DFT results

Ca1 Mg1 O2 [Pmmn] / HSE / calculated minimum direct band gap: 5.911 eV
Al2 As8 Ga5 In1 [R3m] / HSE / calculated minimum direct band gap: 1.018 eV
HgP2 [Pna21], +1.5% uniaxial strain along [001] / DD-PBE0+SOC / calculated minimum direct band gap: 1.739 eV
Al3As2Sb [I-4m2], +0.75% biaxial strain in the (110) plane / DD-PBE0 / calculated minimum direct band gap: 1.592 eV
Hf2SnTiO8 [Cmm2] / LAK / calculated minimum direct band gap: 3.018 eV
Be2 S1 Te1 [I-42d], +3.6% biaxial strain in the (001) plane, other dimensions held / GGA-PBEsol / calculated minimum direct band gap: 1.958 eV
SrZnAs [C2/m], on the lattice of SrZnP / DD-PBE0 / calculated minimum direct band gap: 1.352 eV
cesium oxide [P-3m1] / PBE0 / calculated minimum direct band gap: 3.365 eV; vs measured: Cs2O (R-3m): smallest direct gap = 2.2 eV (powder, 4.2 K, optical absorption)